First-principles data

r²SCAN run on SrNi2Si2N [I4/mmm], neutral N vacancy, 30-atom cell finished: average DOS within approximately ±0.4 eV of the Fermi level = 0.427 states/eV per atom
MS-B86bl run on La₈Ir₃PdAu₄ [R3̄m] finished: average DOS within approximately ±0.4 eV of the Fermi level = 0.564 states/eV per atom
OFR2 run on tetragonal YC2 [I4/mmm], P substituting for C, 1 in 16 finished: average DOS within approximately ±0.4 eV of the Fermi level = 0.260 states/eV per atom
r²SCAN run on Y₁₂In₃Al [P4/mmm], Sn-for-In substitution (site 2 of 2), 1-in-6 replacement finished: average DOS within approximately ±0.4 eV of the Fermi level = 1.188 states/eV per atom
LDA run on Mg₃Zr [P4/mmm], neutral Kr interstitial, calculated in a cell of 48 atoms finished: average DOS within approximately ±0.4 eV of the Fermi level = 0.599 states/eV per atom
LDA run on Hf₃Zr₃FeSn₂ [P6̄2m] finished: average DOS within approximately ±0.4 eV of the Fermi level = 0.967 states/eV per atom
HSE run on Ca2Cu3ZnGa4 [P-4m2], neutral Zn-on-Ga antisite (site 1 of 3), 30-atom cell finished: average DOS within approximately ±0.4 eV of the Fermi level = 0.334 states/eV per atom
LDA run on Sc3Ru3BP2 [P-62m], Cu substituting for Ru, 16.7% Cu finished: average DOS within approximately ±0.4 eV of the Fermi level = 0.375 states/eV per atom
HSE run on Sc₇In [Fm3̄m], neutral In on the Sc site (next to 2 In and 10 Sc), calculated in a cell of 32 atoms finished: average DOS within approximately ±0.4 eV of the Fermi level = 0.926 states/eV per atom
HSE run on B1 yttrium monosulfide finished: average DOS within approximately ±0.4 eV of the Fermi level = 0.382 states/eV per atom
HSE run on Co₆Al₅CdSi₃ [C2/m], close dopant pair finished: average DOS within approximately ±0.4 eV of the Fermi level = 0.455 states/eV per atom
GGA-PBEsol run on Sc₃Ir₂CoSn₃ [P6̄2m], Zr-for-Sc substitution, 1-in-9 replacement finished: average DOS within approximately ±0.4 eV of the Fermi level = 0.566 states/eV per atom, total spin moment per cell = 0.000 Bohr magnetons, largest single-site spin moment (m_max) = 0.000 Bohr magnetons
r²SCAN run on Au₈CuSn₂ [Immm], neutral C interstitial, calculated in a cell of 33 atoms finished: average DOS within approximately ±0.4 eV of the Fermi level = 0.292 states/eV per atom
GGA-PBEsol run on tungsten digermanide (WGe₂) [I4/mmm], Ni-for-Ge substitution, 25% Ni substitution finished: average DOS within approximately ±0.4 eV of the Fermi level = 0.849 states/eV per atom
HISS run on Ca₆RhPt [Amm2] finished: average DOS within approximately ±0.4 eV of the Fermi level = 0.477 states/eV per atom
r2SCAN+D3(BJ) run on Ta₂W₂S₇Te [P1], neutral Ta-site vacancy (6-fold site), calculated in a cell of 24 atoms finished: average DOS within approximately ±0.4 eV of the Fermi level = 0.385 states/eV per atom
GGA-PBEsol run on Ti6CuZn [P4/mmm], neutral N interstitial, 32-atom cell finished: average DOS within approximately ±0.4 eV of the Fermi level = 1.224 states/eV per atom
HLE17 run on Lu₅Si₃ [P6₃/mcm], neutral Si-site vacancy, calculated in a cell of 32 atoms finished: average DOS within approximately ±0.4 eV of the Fermi level = 0.532 states/eV per atom
r²SCAN run on SrYZn₂Ga₂ [C2/m], La-for-Sr substitution, 1-in-4 replacement finished: average DOS within approximately ±0.4 eV of the Fermi level = 0.382 states/eV per atom
HSEsol run on NbPt₉Ga₂ [P4/mmm], Si-for-Ga substitution, 1-in-4 replacement finished: average DOS within approximately ±0.4 eV of the Fermi level = 0.267 states/eV per atom
HSE12 run on SrMgRh₄ [F4̄3m] (remark: doubtful: the average over energy may be far from the value at the Fermi level itself, and can even change the other way) finished: average DOS within approximately ±0.4 eV of the Fermi level = 0.562 states/eV per atom
HSEsol run on V₂Ir₃Zn [P4/mmm], Cu-for-Zn substitution, 1-in-4 replacement finished: average DOS within approximately ±0.4 eV of the Fermi level = 0.617 states/eV per atom
GGA-PBEsol run on Lu4Al3GaC4 [Cm] finished: average DOS within approximately ±0.4 eV of the Fermi level = 0.133 states/eV per atom, VRH shear modulus G = 92.10 GPa, VRH-averaged elastic modulus E = 217.7 GPa, ω_max(Γ) of the simulation cell = 677.2 cm^-1, E_mix (ref. LuAlC and LuGaC, both Cmcm) = -1.186 meV/atom, Poisson's ratio (Hill) = 0.182
GGA-PBEsol run on SrRu2IrGa4 [R-3m], neutral Ga vacancy (4-fold site), 32-atom cell finished: average DOS within approximately ±0.4 eV of the Fermi level = 0.596 states/eV per atom
HSE run on TaCoSi [Pnma], Al-for-Si substitution, 1-in-8 replacement finished: average DOS within approximately ±0.4 eV of the Fermi level = 0.246 states/eV per atom
r2SCAN+rVV10 run on CuAl2-type iron digermanide finished: average DOS within approximately ±0.4 eV of the Fermi level = 0.403 states/eV per atom, spin polarisation near the Fermi level = -5.48 %, largest single-site spin moment (m_max) = 1.859 Bohr magnetons; vs lab value: ordered moment 1.2 μB (for Fe)
GGA-PBEsol run on MnFeSi2 [Fm-3m], Sb substituting for Si, 1 in 16 finished: average DOS within approximately ±0.4 eV of the Fermi level = 0.746 states/eV per atom
MGGAC run on Fe2PdAl2B2 [Cmmm] finished: average DOS within approximately ±0.4 eV of the Fermi level = 0.311 states/eV per atom, spin polarisation near the Fermi level = -7.62 %, largest single-site spin moment (m_max) = 1.649 Bohr magnetons
HSE run on NbAu₂ [P6/mmm], Pd-for-Au substitution, 1-in-18 replacement finished: average DOS within approximately ±0.4 eV of the Fermi level = 0.245 states/eV per atom
HSE run on Fe₂Ir₃RhPt₃ [Cm] (remark: not the ground state) finished: average DOS within approximately ±0.4 eV of the Fermi level = 0.615 states/eV per atom, spin polarisation near the Fermi level = -7.80 %, largest single-site spin moment (m_max) = 3.674 Bohr magnetons
r²SCAN run on Hf4S3Se3Te2 [P1], neutral S vacancy (site 3 of 3), 24-atom cell finished: average DOS within approximately ±0.4 eV of the Fermi level = 0.303 states/eV per atom
r2SCAN+D4 run on BaTeSe [Imm2], neutral Se-site vacancy (next to 2 Te), calculated in a cell of 36 atoms finished: average DOS within approximately ±0.4 eV of the Fermi level = 0.148 states/eV per atom